| crystal | symmetry | case | method | mean atomic volume [A^3/atom] | observed |
|---|---|---|---|---|---|
| VSiC2 | P3m1 | +0.8% biaxial strain in the (0001) plane | PET-OMAD-S (machine-learned potential) | 10.9 | - |
| ordered Sb₂S₁.₅Se₁.₅ | P2₁/m, no. 11 | under biaxial strain of +1% in the (001) plane | r²SCAN+D3(BJ) | 26.4 | - |
| YScInN3 | Cmmm | - | DFT-LDA | 12.5 | - |
| magnesium silicon nitride | R3m, no. 160 | - | PET-MAD-S 1.6 (machine-learned potential) | 10.8 | - |
| carbon dioxide | P6₂22, no. 180 | at 6 GPa | DFT (r2SCAN) | 7.8 | CO2 (Pa-3) at ambient pressure: volume = 14.82 Å³/atom (150 K, diffraction) |
| bismuth orthotantalate | Pmn2₁, no. 31 | - | SevenNet-l3i5 (machine-learned potential) | 14.6 | BiTaO4 (Pnna): volume = 13.72 Å³/atom (diffraction) |
| Mg₃Zn₃SSe₅ | P3m1, no. 156 | - | PET-OMAD-S (machine-learned potential) | 23.6 | - |
| Zn2AsBr | R3m | +1.5% uniaxial strain along [11-20] | DFT (r2SCAN) | 25.8 | - |
| Co₂Pd₂Mn | R3m, no. 160 | under biaxial strain of -1.2% in the (0001) plane | PET-OMat-S (machine-learned potential) | 13.2 | - |
| Sr₂TiRuO₆ | I4/m, no. 87 | - | MACE-MPA-0 (machine-learned potential) | 12.5 | - |
| Zn₃CS | Pmmm, no. 47 | - | DFT-LDA | 14.4 | - |
| HfZr₃Nb₂N₆ | P3m1, no. 156 | - | DFT (r2SCAN) | 11.5 | - |